orthorhombic bismuth tantalate (BiTaO4) in Pnna by r²SCAN -> binding energy per atom relative to free atoms 6.03 eV per atom
B11 ZrAg in P4/nmm by PBE+D3 -> E_f -0.1 eV per atom
marcasite chromium diantimonide by HSEsol -> E_f -0.1 eV per atom
rock salt strontium selenide in Fm-3m, on the r2SCAN+rVV10 structure by HSE06 with spin-orbit coupling -> computed smallest direct band-gap energy E_g,dir 3.56 eV; vs measured: smallest direct gap 4.47 eV (NaCl structure, 2 K, at X)
rock salt europium telluride in Fm-3m by vdW-DF3-opt2 (remark: the same as its TO mode, since it is a metal in this method) -> ω_LO(Γ) 120 1/cm; vs measured: EuTe (phase not stated): zone-centre LO phonon 145 cm⁻¹ (1.8 K, resonant Raman scattering)
Cu3N in Pm-3m by revTPSS -> E_f 0.4 eV per atom; vs measured: formation enthalpy 17.8 kcal/mol (298 K)
C11b tungsten disilicide by SCAN -> incompressibility 235 GPa; vs measured: bulk modulus 222 GPa
rock-salt VN in Fm-3m by rVV10 -> cell volume per atom 9 Å³ per atom; vs measured: volume 8.77 Å³/atom (diffraction)
orthorhombic RbPSe6 in Pca21 by RPBE (remark: it relaxed far from the starting structure) -> E_f -0.3 eV per atom
half-Heusler zirconium nickel tin in F-43m by rev-vdW-DF2 -> computed smallest direct band-gap energy E_g,dir 0.88 eV; vs measured: smallest direct gap 1.0 eV (half-Heusler, single crystal, optical reflectivity with Kramers-Kronig analysis)
ThSi in Pnma by r²SCAN -> lattice parameter a 7.978 Å, cell length b 4.134 Å; vs measured: a = 7.88, b = 4.15, c = 5.89 Å (diffraction, on the paper's own axes)
argyrodite-type Ag7AsS6, on the r2SCAN structure by HSE06 -> computed E_g 1.5 eV